Computed values

formula	symmetry	case	theory	remark	result	observed
LaPdSb2	P4/nmm	-	r²SCAN	-	N(E) within ~0.2 eV of E_F 0.619 states/eV per atom	-
MoO2	-	(111) film, about 8 Å thick, with Se for the outermost O	HSE	doubtful: the run may have ended in a false, metastable or unconverged electronic or spin state	calculated band gap E_g 0.83 eV	-
Re2SSe3	P-1	sheet, 3 layers	HISS	-	EA 4.02 eV	-
W2RuNi	I4/mmm	(100) surface, 3.8 Å film	r²SCAN	-	nearest-neighbor distance averaged over all atoms 2.479 Å; slab thickness between the outermost nuclei 1.862 Å; minimum atomic pair distance r_min 2.467 Å	-
In2AlPAs2	No. 164	(10-10) slab, 10.0 Å thick layer	HSE	-	WF 4.35 eV	-
MnSn4Te5	I4	(110) surface, 13.8 Å film	HSE	not the ground state	ionization energy 4.53 eV	-
Ge3Se2Te	No. 11	(010) slab, 10.1 Å thick layer	HISS	-	EA 4.21 eV	-
ZnIn2S2Se2	No. 1	Cd replacing Zn (Cd_Zn), 1 out of 5	HSE	-	calculated widest band gap in the vicinity of the Fermi level 2.193 eV; calculated energy gap between occupied and unoccupied states 2.193 eV	-
Rb2NaInI4	No. 10	Zn replacing In (Zn_In), 1 out of 4	DD-r2SCANH	doubtful	calculated widest band gap in the vicinity of the Fermi level 2.417 eV	-
HgPb2Br4	No. 12	(001) slab, 21.7 Å thick layer	HSE	-	ionization energy 6.95 eV	-
CaScPt2Al	I-4m2	-	GGA-PBEsol	-	elastic constant C33 182.1 GPa; elastic constant C44 21.92 GPa; ν_VRH 0.381; longitudinal sound speed in the polycrystalline material 4.087 km s⁻¹; polycrystalline transverse sound velocity 1.790 km s⁻¹; Debye temperature from elastic constants 221.6 K	-
Fe2Co3Ni4	No. 12	-	GGA-PBEsol	-	N(E) within ~0.4 eV of E_F 1.091 states/eV per atom; degree of spin polarisation around E_F -52.58 %; maximum spin magnetic moment on a single atom 2.620 Bohr magnetons	-
La3Al2Sn2	Immm	(010) surface, 9.1 Å film	GGA-PBEsol	-	WF 3.46 eV	-
Pd2NiF8	No. 12	-	GGA-PBEsol	not the ground state; doubtful	net magnetization 0.20 μ_B/atom	-
ScSiSe3	No. 148	2D sheet, 2 monolayers	LDA	doubtful	directionally averaged hole effective mass (harmonic mean) 8.089 m0	-
Hf2Ta2GaSi	No. 5	-	GGA-PBEsol	-	bulk elastic modulus 175 GPa	-
RuRhNi2	I-4m2	(100) surface, 7.2 Å film	HSE12s	-	WF 5.02 eV	-
Si2SSe3	No. 8	Te replacing Se (Te_Se) (site 1 of 3), 1 out of 24	M08-HX	-	calculated widest band gap in the vicinity of the Fermi level 5.265 eV; calculated energy gap between occupied and unoccupied states 5.265 eV	-
WPt2Ni	-	(100)-oriented slab, thickness ≈ 10 Å, indexed as {110} in the underlying tetragonal cell	GGA-PBEsol	-	N(E) within ~0.2 eV of E_F 0.745 states/eV per atom	-
Ag2SiS3	No. 14	Au replacing Ag (Au_Ag) (3-fold site), 1 out of 8	mBEEF	-	calculated widest band gap in the vicinity of the Fermi level 2.201 eV; calculated energy gap between occupied and unoccupied states 2.201 eV	-
SrPtZn	No. 187	(11-20) slab, 10.8 Å thick layer	LDA	doubtful: it includes the strain energy of another functional's geometry	surface energy 1.04 J/m2	-
perovskite LaLuO3	-	-	DD-RSH-CAM	-	calculated widest band gap in the vicinity of the Fermi level 7.706 eV; calculated energy gap between occupied and unoccupied states 7.706 eV	optical gap = 5.6 eV (at an unstated temperature, on a single crystal)
VMoPt14	No. 123	-	LDA	-	N(E) within ~0.4 eV of E_F 1.047 states/eV per atom; degree of spin polarisation around E_F 4.56 %; maximum spin magnetic moment on a single atom 0.381 Bohr magnetons	-
Cd3Zn3Se2Te4	No. 156	-	r²SCAN	-	lattice parameter a 4.363 Å; c-axis length 21.68 Å	-